crystal, space group, system, theory, remark, result, experimental value
CuI₄In, P3̄m1, -, LDA, doubtful, electronic density of states near the Fermi level (within about 0.4 eV) 0.749 states/eV per atom, -
O₄ScTa, Cmmm, -, PBE, -, incompressibility 191 GPa, -
ordered In₀.₂₅Al₀.₇₅P₀.₇₅As₀.₂₅, Pmm2, -, GFN1-xTB (tight binding), -, mean atomic volume 22.6 Å³ per atom, -
CdMnSe₂, Cm, +2.25% [001] uniaxial strain, PBEsol, -, lattice constant a 7.193 Å; b 4.166 Å; unit cell dimension c 7.403 Å; density ρ 5.201 g cm⁻³; nearest-neighbor distance averaged over all atoms 2.523 Å; min. Cd–1NN distance 2.616 Å, -
HfNbO₄, Pmmn, +0.5% biaxial strain parallel to (001), PBE, -, strain energy Es 0.976 meV per atom; average in-plane stress (tensile positive) 2.703 GPa, -
Al₂BiLaO₆, P3̄m1, -, r2SCAN, -, hole eff. mass (directional harmonic avg.) 1.994 m0, -
AgFePd₆, P4/mmm, -, EAM (force field), without LO-TO splitting, highest optical phonon frequency at Γ 220 cm-1, -
ordered Hf₀.₇₅Zr₀.₂₅O₂, Cmmm, pressurized to 15 GPa, PBEsol, -, calculated band gap 3.58 eV, -
Hf5O4N, R-3m, -, PBEsol, -, heat of formation -2.22 eV per atom, -
Ga₂InP₃, I4̄m2, -1.2% [100] uniaxial strain, GFN1-xTB (tight binding), -, "strain energy Es 1.022 meV per atom; uniaxial stress (+ tensile, − compressive) -1.172 GPa", -
ordered PbTi₀.₅Hf₀.₅O₃, Pmm2, -2% biaxial strain parallel to (001), LDA, -, lattice constant a 3.902 Å; b 7.717 Å; unit cell dimension c 4.261 Å; density ρ 9.535 g cm⁻³; nearest-neighbor distance averaged over all atoms 2.016 Å; min. Ti–1NN distance 1.767 Å, -
KNaGeF6, F-43m, "-1.5% biaxial strain in the (001) plane, other dimensions held", PET-MAD-S 1.6+D3(BJ) (machine-learned potential), -, strain energy Es 2.306 meV per atom; average in-plane stress (tensile positive) -1.834 GPa, -
Co₆Ge₆Zr, P6/mmm, -, LDA, -, mean atomic volume 12.4 Å³ per atom, volume 13.32 Å³/atom (diffraction)
As₄Cu₃Mg₃, P4̄3m, -, revTPSS, -, electronic density of states near the Fermi level (within about 0.2 eV) 0.486 states/eV per atom, -
CdCl₂, R3̄m, strained +4.5% in shear between [0001] and [11̄00], PBE+D3(BJ), -, nearest-neighbor distance averaged over all atoms 2.648 Å; min. Cd–1NN distance 2.648 Å; maximum first-shell bond length around cadmium 2.658 Å, -
Fe2TiO5, Cmc21, -, rigid-ion Morse (force field), -, mean atomic volume 11.1 Å³ per atom, Fe2TiO5 (C2/c): volume 10.43 Å³/atom (diffraction)
GeZr2O6, C2, +0.5% uniaxial strain along [001], PBE, -, maximum first-shell bond length around oxygen 1.969 Å, -
Te₂Zr, Pa3̄, -, LDA, -, heat of formation -0.60 eV per atom, "Te2Zr (P-3m1): formation enthalpy -294.1 kJ/mol (powder, 298.15 K, fluorine combustion calorimetry)"
NbNiS₄, P6̄m2, -, PBE+D3(BJ), -, density ρ 4.411 g cm⁻³; nearest-neighbor distance averaged over all atoms 2.358 Å; lattice constant a 3.362 Å; unit cell dimension c 10.76 Å; average distance from the Ni site to its 6 nearest neighbors 2.241 Å, -
MnPS3, -, sheet, r2SCAN, not the ground state, mean in-plane stiffness (2D Young's modulus) 63.55 N/m; max. atomic spin moment ms 4.402 μ_B, -
Cd4SeTe3, P3m1, -2% biaxial strain in the (0001) plane, PBE, -, mean atomic volume 33.8 Å³ per atom, -
PdNiSi, P-62m, +3% uniaxial strain along [0001], PBEsol, -, "electronic density of states near the Fermi level (within about 0.2 eV) 0.259 states/eV per atom; uniaxial stress (+ tensile, − compressive) 2.204 GPa", -
FePd₂Pt, Fm3̄m, -, r2SCAN, -, electronic density of states near the Fermi level (within about 0.2 eV) 0.682 states/eV per atom; ⟨vF⟩ 3.369 10⁵ m/s; spin polarization P close to the Fermi level -37.24 %; max. atomic spin moment ms 3.498 μ_B, -
O₆PbSnSr₂, P4/mmm, -, PBE+D3(BJ), doubtful, electronic density of states near the Fermi level (within about 0.2 eV) 0.038 states/eV per atom, -
ordered Ge₀.₅Sn₀.₅O₂, P6₃mc, -, SevenNet-0+D3(BJ) (machine-learned potential), -, mean atomic volume 25.0 Å³ per atom, -
V6CN2, P312, -, PBEsol, -, heat of formation -0.91 eV per atom, -
CdCu₂GeO₄, P3̄m1, lattice fixed to that of Cu₂PbGeO₄, PBEsol, -, calculated band gap 0.00 eV, -
Ga2In2AsSb3, Pm, -2% biaxial strain in the (100) plane, PET-OMat-S+D3(BJ) (machine-learned potential), -, mean atomic volume 29.4 Å³ per atom, -
B11 AgTi, P4/nmm, -1.5% [100] uniaxial strain, LDA, -, "electronic density of states near the Fermi level (within about 0.2 eV) 0.502 states/eV per atom; ⟨vF⟩ 3.612 10⁵ m/s; strain energy Es 2.265 meV per atom; uniaxial stress (+ tensile, − compressive) -2.040 GPa", -
ordered W₀.₇₅Mo₀.₂₅O₃, Pmm2, -, PBE0, -, calculated minimum direct band gap 2.189 eV, -
ordered In₀.₈₇₅Al₀.₁₂₅N, Pm, -, PET-OMAD-S (machine-learned potential), -, lowest ω_opt(Γ) (< 0 if imaginary) 63.39 cm-1, -
MoTe₂, -, "isolated sheet, in-plane εxx = εyy = -0.5%", CHGNet 0.3.0 (machine-learned potential), -, lowest ω_opt(Γ) (< 0 if imaginary) 92.82 cm-1, -